DFT results

SevenNet-l3i5 (machine-learned potential) predicts that Hg5Mg2S7 (space group R-3m, No. 166) has a formation enthalpy of -0.35 eV/atom.

GGA-PBEsol gives Mg2Zr2NiPdIn2 (space group P-4m2, No. 115) a formation enthalpy of -0.32 eV/atom.

GGA-PBEsol gives CaMgV2O7 (space group C2, No. 5) (remark: without LO-TO splitting) a highest phonon wavenumber at q = 0 (without LO–TO splitting) of 909 cm⁻¹.

PBEsol+D3 gives InAl3PAs3 (space group Pmm2, No. 25) (uniaxial [001] strain of -0.8%) a theoretical direct gap Eg,dir of 1.213 eV.

r²SCAN predicts that VSi (space group P2_13, No. 198) has a K0 of 190 GPa.

r²SCAN predicts that SrCaBi6 (space group Amm2, No. 38) has a DOS within ~0.4 eV of EF of 0.480 states/eV per atom.

HSE06 gives CO2 (space group Pa-3) a theoretical direct gap Eg,dir of 8.732 eV.

r2SCAN+D3(BJ) gives GeCl3 (space group R-3, No. 148) (P = 2 GPa) a threshold energy for strong absorption (10 per micrometer) of 4.074 eV, an optical reflectance for 589 nm light of 10.52 %, a n at 589 nm of 1.960, an imaginary part of the refractive index at 589 nm of 0.000, a n at 193 nm of 2.060 and an imaginary part of the refractive index at 193 nm of 0.836.

HSE06 gives CsCl-type lead selenide (P = 2 GPa) an average Fermi velocity of 5.760 10⁵ m/s.

r²SCAN predicts that alpha-PbO2-type tin dioxide (uniaxial [001] strain of +2.4%) has a 50th-percentile optical transition energy of 9.422 eV, an E_strained − E_unstrained of 4.938 meV/atom and a uniaxial tensile stress (negative in compression) of 5.720 GPa.

vdW-DF2 gives Tl2MnFCl3 (space group Immm) (remark: not the ground state) a net magnetization of 0.71 μB/atom.

DD-r2SCANH+SOC predicts that W2S3Se (space group R3m, No. 160) (-3.6% biaxial (0001) strain at constant perpendicular cell length) has a theoretical direct gap Eg,dir of 2.365 eV.

SevenNet-0+D3(BJ) (machine-learned potential) predicts that ZnGa2S4 (space group P-3m1) (at 8 GPa) has a cell volume per atom of 17.6 A^3/atom.

HSE06 predicts that TiMnAu6 (space group C2/m, No. 12) has a DOS within ~0.2 eV of EF of 0.256 states/eV per atom, a spin polarisation in the vicinity of the Fermi level of -10.21 % and a largest atomic spin magnetic moment of 4.601 Bohr magnetons.

HSE06 predicts that Co3Pd4Ni (space group Pmm2, No. 25) (uniaxial [010] strain of -0.5%) has a theoretical Eg of 0.00 eV.

rev-vdW-DF2 gives 2H-tungsten ditelluride a theoretical Eg of 0.78 eV. In the lab, WTe2 (1T' monolayer, Pmn21) shows a band gap of 0.06 eV (monolayer, film, ARPES).

LDA gives Hf4ZrC4 (space group I4/m, No. 87) a DOS within ~0.2 eV of EF of 0.257 states/eV per atom.

r²SCAN predicts that In5GaAs4Sb2 (space group P3m1, No. 156) has a lattice constant a of 4.377 Å, a c-axis length of 21.51 Å, a mass per unit volume of 5.523 g/cm³ and an average nearest-neighbour interatomic distance of 2.642 Å.

r²SCAN gives Hf6CO2 (space group P-31m, No. 162) a mass per unit volume of 13.22 g/cm³, an average nearest-neighbour interatomic distance of 2.250 Å, a lattice constant a of 5.608 Å, a c-axis length of 5.142 Å and a mean bond length between the Hf site and its 3 nearest neighbours of 2.271 Å.

r2SCAN+rVV10 gives CsRbMgI4 (space group Cmmm) a hole eff. mass (directional harmonic avg.) of 1.173 m₀.

GGA-PBEsol predicts that Zr5Si2C3 (space group R-3m, No. 166) has a K0 of 172 GPa.

GGA-PBEsol gives SrCuSBr (space group P4/nmm, No. 129) a formation enthalpy of -1.23 eV/atom.

GGA-PBEsol predicts that Cs2RbInF6 (space group Fm-3m) has a Poisson's ratio (Voigt–Reuss–Hill average) of 0.352, a longitudinal sound velocity vl (polycrystalline) of 3.219 km s⁻¹, a speed of sound (shear waves, polycrystal) of 1.536 km s⁻¹ and a Debye characteristic temperature from elastic data of 186.5 K.

HSE06 gives Co4InNi (space group P-6m2, No. 187) (remark: doubtful; without LO-TO splitting) a highest phonon wavenumber at q = 0 (without LO–TO splitting) of 276 cm⁻¹.

GGA-PBEsol gives Cu4Ge2SeSTe4 (space group Cm, No. 8) a formation enthalpy of -0.11 eV/atom.

MACE-MPA-0 (machine-learned potential) predicts that Mn7CuN2 (space group P4/mmm, No. 123) has a K0 of 157 GPa.

mTASK gives C2H6Cd (space group P2_1/c, No. 14) (remark: doubtful) a hole eff. mass (directional harmonic avg.) of 1.974 m₀.

mBJ gives Sn3HfO8 (space group C222, No. 21) (with the lattice vectors of Sn3GeO8) an electron band mass of 0.43 m₀.

GGA-PBEsol gives MnTe (space group F-43m) (+1.5% biaxial strain in the (111) plane) a lattice constant a of 6.275 Å, a mass per unit volume of 4.909 g/cm³, an average nearest-neighbour interatomic distance of 2.711 Å, a minimum first-shell distance around Te of 2.711 Å, a distance from tellurium to the furthest atom in its first coordination sphere of 2.720 Å and a relative change in the (111) interplanar spacing of -1.428 %. In the lab, unstrained MnTe (hexagonal, P63/mmc) shows a density of 6 g/cm³ (298 K). In the lab, unstrained MnTe (α, zinc blende, F-43m) shows a = 6.338 Å (298 K).

r²SCAN predicts that Co5PtCu (space group I4mm, No. 107) (shear strain of +1.5% between the [110] and [001] directions) has a net magnetization of 1.39 μB/atom.

v2-sregTM predicts that AuCuBi2O2S2 (space group P-4m2, No. 115) has a threshold energy for strong absorption (10 per micrometer) of 1.520 eV, an optical reflectance for 589 nm light of 35.74 %, a n at 589 nm of 3.616, an imaginary part of the refractive index at 589 nm of 1.096, a n at 193 nm of 2.073 and an imaginary part of the refractive index at 193 nm of 2.414.

GGA-PBEsol predicts that FePt12In3 (space group P4/mmm, No. 123) has a formation enthalpy of -0.32 eV/atom.